First-principles data

GGA-PBEsol predicts that CuPt-ordered In₀.₅Ga₀.₅P (space group R3m) (at 0.5 GPa) has a (V − V0)/V0 of -0.661 %. r2SCAN meta-GGA gives a two-dimensional structure of Sr₅SnO₆ a direction-averaged hole mass mh (harmonic mean) of 2.503 m_0. r2SCAN+D3(BJ) gives Se (space group P21/c) (-1% biaxial strain in the (001) plane) an a-axis lattice constant of 9.195 Å, a cell parameter along the b axis of 8.043 Å, a lattice parameter c of 13.03 Å, a ρ_calc of 4.358 g/cm3, a mean NN distance of 2.337 Å and a distance from selenium to the closest atom in its first coordination shell of 2.334 Å. As measured, Se (P21/c) has a = 9.31, b = 8.07, c = 12.85 Å (X-ray diffraction, on the paper's own axes). As measured, unstrained Se (β, P21/c) has a density of 4.8 g/cm³. MACE-MPA-0 (machine-learned potential) predicts that Ba₄Zr₃SnO₁₂ (space group Im3̄m) has a bulk modulus B0 of 144 GPa. PET-MAD-S 1.6 (machine-learned potential) gives TaVO₅ (space group I4mm) a cell volume per atom of 16.9 Å^3/atom. Experiment gives TaVO5 (Pnma) a volume of 16.19 Å³/atom (diffraction). MACE-MPA-0 (machine-learned potential) gives TaNb2P3 (space group Immm) a cell volume per atom of 15.1 Å^3/atom. r2SCAN meta-GGA gives disodium molybdate (Na₂MoO₄) (space group Fd3̄m) (+1% uniaxial strain along [001], other dimensions held) a lowest ω_opt(Γ) (< 0 if imaginary) of 116.7 cm-1, an average high-frequency dielectric constant of 2.794, a static refractive index n(0) averaged over directions of 1.672 and a birefringence (ne − no) of 0.004. Experiment gives unstrained Na2MoO4 (Fd-3m) a refractive index of 1.714. PBE+D3(BJ) predicts that VSnS₄ (space group C2/m) (+1.6% uniaxial strain along [001]) has a density of states within about 0.2 eV of the Fermi energy of 0.452 states/eV per atom, a spin polarisation of the electronic states near the Fermi level of 52.41 %, a maximum site-projected spin moment of 0.740 μB, a strain-induced change in total energy of 1.762 meV per atom and an axial stress under uniaxial loading (tensile positive) of 1.901 GPa. GGA-PBEsol predicts that rhombohedral gadolinium oxide fluoride has a maximum site-projected spin moment of 6.784 μB. GGA-PBEsol gives rock-salt TiN (space group Fm-3m) (remark: without LO-TO splitting) a highest-frequency Γ mode without LO–TO splitting of 534 cm-1. GGA-PBEsol gives 3C-elemental silver (-1.5% uniaxial strain along [110]) a ρ_calc of 10.82 g/cm3, a mean NN distance of 2.822 Å, a distance from silver to the closest atom in its first coordination shell of 2.822 Å, a first-shell Ag bond distance (max.) of 2.872 Å and a ⟨ε⊥⟩ of 0.569 %. Measurements on unstrained Ag (Fm-3m) find a density of 10.49 g/cm³ (>99% pure). DFT-LDA gives Zn₃InAlO₆ (space group R3m) a formation energy of -2.28 eV/atom.